Task: estimate the rigid-ion Morse (force field) result for orthorhombic BaSr$_2$CaO$_4$ (space group #65).
Answer: average volume per atom 16.9 A^3/atom

In experiments on NaBa4B3N6 (Im-3m), the volume is 17.72 Å³/atom (diffraction).
Q: What does PBEsol give for NaBa4B3N6 (space group Im-3m)?
A: The average volume per atom is 17.2 A^3/atom.

Task: estimate the PET-OMAD-S (machine-learned potential) result for chalcopyrite ZnGeSb$_2$ ((001)-plane biaxial strain: +1.5%).
Answer: average volume per atom 28.5 A^3/atom

Q: What does SG4 give for tetragonal LiSr$_2$PO (space group #123)?
A: The average volume per atom is 20.0 A^3/atom.

Q: What does LDA give for tetragonal AgGa$_3$As$_2$Se$_2$ (space group #115) ((110)-plane biaxial strain: -1.2%)?
A: The average volume per atom is 22.9 A^3/atom.

Q: What does optB88-vdW give for rocksalt calcium monoselenide (space group #225)?
A: The average volume per atom is 26.3 A^3/atom.

Task: estimate the r2SCAN+SOC result for Ti$_2$GeC MAX phase.
Answer: average volume per atom 13.3 A^3/atom

Task: estimate the r2SCAN+SOC result for rhombohedral KAgN$_2$S$_6$ (space group #160).
Answer: average volume per atom 22.3 A^3/atom

Experiment gives TlPbI3 (Cmcm) a volume of 40.81 Å³/atom (diffraction).
Q: What does PET-OMat-S (machine-learned potential) give for TlPbI3 (space group R-3)?
A: The average volume per atom is 48.6 A^3/atom.

Task: estimate the mBEEF result for YPdAs (space group P63mc).
Answer: average volume per atom 19.9 A^3/atom

Q: What does PBEsol give for Pb5C4Ge (space group I-4)?
A: The average volume per atom is 20.5 A^3/atom.

Task: estimate the r²SCAN result for Ca2MgTeS2 (space group C2/c).
Answer: average volume per atom 24.5 A^3/atom

Q: What does vdW-DF-cx give for monoclinic CsRb$_2$InBr$_2$Cl$_2$ (space group #10)?
A: The average volume per atom is 38.8 A^3/atom.

Q: What does optB86b-vdW give for GeBi2Se4 (space group R-3m)?
A: The average volume per atom is 27.0 A^3/atom.

Q: What does r2SCAN+D3(BJ) give for orthorhombic Na$_2$Pd$_3$O$_4$ (space group #71) (+2% uniaxial deformation along [001])?
A: The average volume per atom is 12.1 A^3/atom.

Q: What does r²SCAN give for tetragonal In$_2$SiO (space group #122)?
A: The average volume per atom is 21.2 A^3/atom.